monoclinic CdZnSnCaO₄ (Pm) by LDA -> ΔE_f -1.90 eV/atom
cubic SnZnRhIr (F4̄3m) by HSE06 (remark: doubtful: it includes the strain energy of another functional's geometry) -> ΔE_f -0.50 eV/atom
tetragonal Al₇GaLa₂ (P4̄m2) by HSE06 -> ΔE_f -0.43 eV/atom
B2 TiRu (Pm-3m) by PET-OMAD-S (machine-learned potential) -> ΔE_f -0.75 eV/atom; vs experiment: formation enthalpy -154 kJ/mol (by calorimetry)
orthorhombic Mo₂TiZrGe₂ (Pmn2₁) by r²SCAN -> ΔE_f -0.57 eV/atom
monoclinic MgBa₅ (C2/m) by PET-OMat-S (machine-learned potential) -> ΔE_f 0.01 eV/atom
AlSb (P42/mnm) by HSE06 -> ΔE_f -0.21 eV/atom; vs experiment: AlSb (zincblende, F-43m): formation enthalpy -50.2 kJ/mol, or -0.26 eV/atom (300 K)
Sc2HfPd3Ge3 (Amm2) by PET-OMat-S (machine-learned potential) -> ΔE_f -0.88 eV/atom
cubic Al₄Cu₇CoMn₄ (P4̄3m) by PBEsol -> ΔE_f -0.12 eV/atom
rhombohedral Sn₂Pd₄YMg (R3̄m) by MACE-MPA-0 (machine-learned potential) -> ΔE_f -0.76 eV/atom
tetragonal TaTiScO₆ (P4₂nm) by GAM (remark: doubtful: it includes the strain energy of another functional's geometry) -> ΔE_f -2.67 eV/atom
rhombohedral AlSc₆N₇ (R3̄m) by r²SCAN -> ΔE_f -2.05 eV/atom
majindeite (Mo₃Mg₂O₈) by PBEsol (remark: doubtful: this method may have relaxed the cell to another structure than the given one) -> ΔE_f -2.30 eV/atom
cubic PbSn₃Co₈Mn₄ (Pm3̄m) by r²SCAN+rVV10 -> ΔE_f -0.11 eV/atom
monoclinic BiSb₃S₂Se₂Te₂ (Cm) by SevenNet-0 (machine-learned potential) (remark: doubtful: it includes the strain energy of another functional's geometry) -> ΔE_f -0.25 eV/atom
BaGa4 (I4/mmm) by HSE06 (remark: doubtful: it includes the strain energy of another functional's geometry) -> ΔE_f -0.48 eV/atom
AgZnPS2O2 (C2) by LDA (remark: doubtful: it includes the strain energy of another functional's geometry) -> ΔE_f -1.11 eV/atom
Mg5Bi (R32) by TM (remark: doubtful: it includes the strain energy of another functional's geometry) -> ΔE_f -0.04 eV/atom
tetragonal Mo₂Ti (I4/mmm) by HSE06 (remark: doubtful: it includes the strain energy of another functional's geometry) -> ΔE_f -0.13 eV/atom
hexagonal Co₆Ge₂Si (P6̄2m) by r²SCAN -> ΔE_f -0.06 eV/atom
monoclinic Mg₂GeSi₂O₈ (C2/m) by PBEsol -> ΔE_f -2.56 eV/atom
orthorhombic IrRu₅Ti₆ (Immm) by r²SCAN -> ΔE_f -0.87 eV/atom
tetragonal RhTi₂ (I4/mmm) by r²SCAN+D3(BJ)-ATM -> ΔE_f -0.68 eV/atom
trigonal MoSnPtS₆ (P312), two-dimensional structure, 1 ML by r²SCAN (remark: doubtful: it includes the strain energy of another functional's geometry) -> ΔE_f -0.44 eV/atom
cubic CoUSrBaO₆ (F4̄3m) by PBEsol -> ΔE_f -2.64 eV/atom
Ta3Zr3GaBi2 (P-62m) by r²SCAN (remark: doubtful: the cell's symmetry or starting geometry may have kept it from a lower structure) -> ΔE_f -0.20 eV/atom
monoclinic Al₂Co₄Si₃Ge (Cm) by PET-OMat-S (machine-learned potential) -> ΔE_f -0.46 eV/atom
orthorhombic W₂MoGe₃Si₃ (Amm2) by PET-OMAD-S (machine-learned potential) -> ΔE_f -0.28 eV/atom
Ti3Zn2Ga (P4/mmm) by PET-MAD-S 1.6 (machine-learned potential) -> ΔE_f -0.34 eV/atom
monoclinic PtHgCl₆ (C2/m), two-dimensional structure, 1 ML by r²SCAN (remark: doubtful: it includes the strain energy of another functional's geometry) -> ΔE_f -0.60 eV/atom
AlB2-type TiB₂ by MS0 (remark: doubtful: it includes the strain energy of another functional's geometry) -> ΔE_f -1.04 eV/atom; vs experiment: formation enthalpy -72 kcal/mol (298 K)
monoclinic Zn₃Mg₂SSe₄ (Cm) by HSE06 -> ΔE_f -1.10 eV/atom